delta′-Ti2N, (001) face, thickness t = 6.6 Å by rev-vdW-DF2 -> calculated electronic band gap 0.0 eV
Pt3Te2Se4 (space group C2/m) by PBE+D3(BJ) -> enthalpy of formation -0.4 eV/atom
HfZr3TiN5 (space group R3m) by DFT-r2SCAN -> lattice parameter a 3.193 angstrom, c 38.98 angstrom
ordered W0.5Mo0.5S0.25Se1.75 (space group Cm), vanadium-for-Mo substitution (site 2 of 2), 12.5% V doping by r2SCAN+D3(BJ) -> calculated largest spacing between adjacent energy levels near the Fermi level 0.810 eV, calculated E_LUMO − E_HOMO 0.000 eV
ordered Si0.5Ge0.5 (space group Iba2), (100) face, slab thickness 6.8 Å, H-passivated by DFT-PBE (remark: doubtful: it includes the strain energy of another functional's geometry) -> excess energy per unit surface area vs. the bulk and free H2 molecules 0.200 J m-2
Mg3BrCl5, free-standing 2D crystal by DFT-HSE06 (remark: doubtful: it includes the strain energy of another functional's geometry) -> mixing energy relative to isostructural MgCl2 and MgBr2 sheets 2.360 meV per atom
Cd2ZnTe3 (cadmium zinc telluride) (space group P3m1), point defect Li_Zn, 1/4 substitution by AM05 -> ΔE_sub -0.4 eV
pyrite-type CuSe2, neutral point defect V_Se, periodic cell with 24 atoms by rVV10 -> electronic DOS in a window of about ±0.4 eV centered on the Fermi energy 0.569 states/eV per atom
ordered Hf0.75Zr0.25Se2 (space group P2/m), point defect Bi_Hf (site 2 of 2), 1/6 substitution by PBE+D3(BJ) -> lattice parameter a 6.013 angstrom, unit-cell edge length b 7.539 angstrom, c 6.538 angstrom, ⟨dNN⟩ (dopant site, 6-fold coordination) 2.882 angstrom, relative change in volume per atom 1.820 %
Y2Sc5InN8 (space group C222) by DFT-r2SCAN -> lattice parameter a 6.570 angstrom, unit-cell edge length b 9.239 angstrom, c 6.572 angstrom
TiFeB2 (space group Pmn21), (100) surface, 4.5 Å film by DFT-PBE (remark: not the ground state) -> γ_surf 3.0 J m-2
ordered Hf0.5Zr0.5O2 (space group P21/c), (001) face, thickness t = 10.7 Å by DFT (LDA) -> electron affinity 3.4 eV
ordered Al0.75In0.25As (space group P-43m), point defect Sn_As, 1/16 substitution by DFT-PBEsol -> calculated largest spacing between adjacent energy levels near the Fermi level 0.742 eV, calculated E_LUMO − E_HOMO 0.000 eV
Ni, (311) face, thickness t = 11.4 Å by DFT-PBE -> magnetic moment per atom 0.6 μB/atom
γ-GaSe, free-standing 2D crystal, layer count 4 by PET-OMAD-S+D3(BJ) (machine-learned potential) -> cleaving energy 0.5 J m-2
chalcopyrite MgSiAs2 (space group I-42d) by HSEsol -> calculated electronic band gap 1.7 eV [experiment: band gap = 1.83 eV]
Al7P2As5 (space group R3m), neutral point defect V_P (site 1 of 2), periodic cell with 56 atoms by DFT-PBE (remark: doubtful: the moment doesn't fit the electron count, so bands are partly filled on this k-mesh) -> total spin magnetic moment of the cell 0.778 μ_B, maximum spin magnetic moment on a single atom 0.050 μ_B
NbWMo2S8 (niobium tungsten molybdenum sulfide) (space group Pmm2) by DFT-r2SCAN (remark: doubtful: it includes the strain energy of another functional's geometry) -> enthalpy of formation -1.0 eV/atom
orthorhombic MnP (space group Pnma), (001) face, thickness t = 5.8 Å by DFT-PBE -> work function 5.0 eV
InAl2N3 (indium aluminum nitride) (space group P3m1), (11-20) face, thickness t = 6.5 Å by DFT-PBE -> γ_surf 1.5 J m-2
HfTa2C3 (hafnium tantalum carbide) (space group Cmcm) by PET-OMat-S (machine-learned potential) -> softest optical mode frequency at q = 0 (negative if unstable) 132.4 cm^-1
BaAlGe (barium aluminum germanide) (space group P-6m2) by DFT-r2SCAN -> lattice parameter a 4.349 angstrom, c 5.202 angstrom, density 4.617 g/cm3, mean NN distance 2.879 angstrom, avg. distance from Ge to its 3 NNs 2.511 angstrom [experiment: a = 4.351, c = 5.14 Å (experimental lattice constant quoted from Evans et al.)]
ordered In0.5Ga0.5Sb (space group P3m1), (11-20) face, thickness t = 4.4 Å by AM05 -> electron affinity 3.5 eV
NbP2 (niobium phosphide) (space group C2/m), (100) face, thickness t = 7.7 Å by DFT (LDA) (remark: doubtful: it includes the strain energy of another functional's geometry) -> γ_surf 2.5 J m-2